DFT results

| crystal | symmetry | system | functional | result | measured |
|---|---|---|---|---|---|
| LiLa3SnTe3 | P21/m, no. 11 | (001) face | DFT-r2SCAN | surface energy 0.17 J/m2 | - |
| NaSc2SnO2 | P-3m1 | - | DFT-r2SCAN | net magnetic moment 0.00 μB/atom | - |
| Al4AsP3 | P63mc, no. 186 | (21-30) face | r2SCAN+rVV10 | surface energy 1.03 J/m2 | - |
| MnSn2V8WO28 | P-1, no. 2 | - | DFT-r2SCAN | density 3.43 g/cm³; energy above competing phases 15 meV/atom; cohesive energy 5.72 eV/atom | - |
| La3Ru2Sn3 | C2/m, no. 12 | - | DFT-r2SCAN | net magnetic moment 0.00 μB/atom | - |
| Zr3GaBiN2 | Imm2, no. 44 | - | DFT-r2SCAN | volume 16.7 Å³/atom | - |
| hcp magnesium | P63/mmc, no. 194 | - | DFT-r2SCAN | formation energy 0.00 eV/atom | - |
| TaMnSb | I4/mmm | - | DFT-r2SCAN | volume 19.4 Å³/atom | - |
| strontium nickelate (SrNiO3) | Pnma, no. 62 | - | r2SCAN+U | density 5.36 g/cm³; energy above competing phases -48 meV/atom | - |
| SrNiO2 | P21/c, no. 14 | non-spin-polarized | DFT-r2SCAN | volume 14.2 Å³/atom | SrNiO2 (Cmcm): volume 14.34 Å³/atom (diffraction) |
| WSeS | Cm | - | the study of doping limits (r2SCAN+rVV10, against HSE06's band edges) | p-type doping limit above the valence-band top -1.73 eV; n-type doping limit below the conduction-band bottom -0.90 eV | - |
| LiCaAlN2 | P21/c | (101) surface | DFT-r2SCAN | surface energy 1.31 J/m2 | - |